r2SCAN predicts that Pd8Ga2Si (space group C2/m, no. 12) has a cell volume per atom of 14.9 Å^3/atom.
r2SCAN gives YB (space group Pnma, no. 62) a cell volume per atom of 18.3 Å^3/atom.
r2SCAN predicts that La6Ru2Au (space group C2/m) has a cell volume per atom of 28.2 Å^3/atom.
r2SCAN gives Ti2VZnC (space group P4/mmm, no. 123) a cell volume per atom of 13.7 Å^3/atom.
r2SCAN predicts that V4Cr2Ga3C3 (space group C2/c, no. 15) has a cell volume per atom of 11.7 Å^3/atom.
r2SCAN predicts that V3Ga (vanadium-gallium) (space group Cmcm, no. 63) has a cell volume per atom of 13.6 Å^3/atom.
r2SCAN predicts that Ba4SrBi3O12 (space group Im-3m, no. 229) has a cell volume per atom of 16.6 Å^3/atom.
r²SCAN+rVV10 predicts that C12H9ClN2S (space group P-1, no. 2) has a cell volume per atom of 10.7 Å^3/atom.
r2SCAN predicts that K5PaF9 (space group Cmc2_1, no. 36) has a cell volume per atom of 17.4 Å^3/atom.
r²SCAN+U gives Mg14NiMnO16 (space group Pmmm) a cell volume per atom of 9.4 Å^3/atom.
r2SCAN gives TiV2Fe (space group Immm, no. 71) a cell volume per atom of 13.0 Å^3/atom.
r²SCAN+rVV10 gives YScC (space group P3m1, no. 156) a cell volume per atom of 20.4 Å^3/atom.
r2SCAN predicts that ZnHf3N2 (space group P6_3/mmc, no. 194) has a cell volume per atom of 14.2 Å^3/atom.
r²SCAN+rVV10 predicts that K2CeMgS4 (space group P2/m, no. 10) has a cell volume per atom of 24.7 Å^3/atom.
r2SCAN predicts that Ti5Ru6Al (space group Immm, no. 71) has a cell volume per atom of 14.2 Å^3/atom.
r²SCAN+rVV10 gives Cs2MgPu2S6 (space group C2/m, no. 12) a cell volume per atom of 29.9 Å^3/atom.
r2SCAN predicts that Mg8IrPt2 (space group C2/m, no. 12) has a cell volume per atom of 18.0 Å^3/atom.
r2SCAN gives SrMn4Sb12 (space group Im-3, no. 204) a cell volume per atom of 26.3 Å^3/atom.
r2SCAN gives Ba5MnN5 (space group C2/m, no. 12) a cell volume per atom of 24.6 Å^3/atom.
r2SCAN predicts that Ni2PtAl (space group I-4m2, no. 119) has a cell volume per atom of 12.4 Å^3/atom.
r2SCAN predicts that LaNdZr2O7 (space group Imma, no. 74) has a cell volume per atom of 14.2 Å^3/atom.
r²SCAN+rVV10 predicts that Rb3AcBr6 (space group P2_1/c, no. 14) has a cell volume per atom of 40.8 Å^3/atom.
r2SCAN gives ordered Hf0.5Zr1.5Zn (space group P4/mmm, no. 123) a cell volume per atom of 20.0 Å^3/atom.
r2SCAN gives Mg8CuIn2 (space group Immm) a cell volume per atom of 21.4 Å^3/atom.
r2SCAN predicts that Zn2InRuO6 (space group C2/c) has a cell volume per atom of 11.9 Å^3/atom.
r2SCAN gives ScAl3 (scandium trialuminide) (space group R-3m, no. 166) a cell volume per atom of 17.1 Å^3/atom.
When Sr11Os4O24 (C2/c) is measured, the volume is 14.42 Å³/atom (diffraction). r2SCAN gives Sr11Os4O24 (space group I4_1/a, no. 88) a cell volume per atom of 14.1 Å^3/atom.
r2SCAN predicts that K3NpO4(OH)2·2H2O (space group P2_1/c, no. 14) has a cell volume per atom of 12.2 Å^3/atom.
r2SCAN gives Fe4Pd5Cu (space group P4/mmm, no. 123) a cell volume per atom of 13.6 Å^3/atom.
r2SCAN gives La3Ru2Sn3 (space group C2/m, no. 12) a cell volume per atom of 26.1 Å^3/atom.
r2SCAN gives Na2Mn2TaSe6 (space group C2/m, no. 12) a cell volume per atom of 23.6 Å^3/atom.
r²SCAN+rVV10 gives Bi2Se4Cl7 (space group P-1, no. 2) a cell volume per atom of 28.2 Å^3/atom.